Crystal	Space group	Case	Functional	Remark	Result	experiment
C₂H₉N₄O₄P	#9	at 1 GPa	rVV10	-	conduction-band effective mass 2.94 m0	-
C5BCl2MnO5	Fdd2	at 3 GPa	r²SCAN+D3(BJ)	-	V/N 14 Å³/atom	C5BCl2MnO5 (Fdd2) at ambient pressure: volume 17.30 Å³/atom (173 K, diffraction)
MgTi₃Ni₄	#166	-	PBEsol	-	theoretical band-gap energy 0.0 eV	-
ScRuIn₅	#123	-	HSE06	-	C33 122.3 GPa; C44 44.14 GPa; ν_VRH 0.293; speed of sound (longitudinal, polycrystalline) 4.175 km/s; S-wave velocity of the polycrystalline material 2.260 km/s; elastic Debye temperature θ_D 268.7 K	-
SrFeAlSe₄	#125	-	HSE06	-	theoretical band-gap energy 1.7 eV	-
Be₄OsGe	#216	-	optPBE-vdW	-	DOS within ~0.2 eV of E_F 0.181 states/eV per atom	-
ZrTa3C4	Pm-3m	-	PET-MAD-S 1.6 (machine-learned potential)	-	V/N 12 Å³/atom	-
Co₈Sn	#139	no spin	r2SCAN	-	DOS within ~0.4 eV of E_F 2.115 states/eV per atom; relative energy (reference: run with ferromagnetic initial moments) 451.6 meV per Co atom	-
AlGa₃O₆	#146	+2% biaxial strain in the (0001) plane	r2SCAN	-	relative change in the (0001) interplanar spacing -1.321 %	-
Al₅P₂AsSb₂	#8	-	PBEsol	doubtful: it relaxed to a cell whose proportions differ from the given one's by over 8%	formation energy per atom -0.3 eV atom⁻¹	-
Fe₂Te₃ (ferric telluride)	#148	-	r2SCAN	doubtful	V/N 23 Å³/atom	-
ilmenite-type CuVO₃	#148	+4.5% uniaxial strain along [0001]	MACE-MPA-0 (machine-learned potential)	-	V/N 11 Å³/atom	-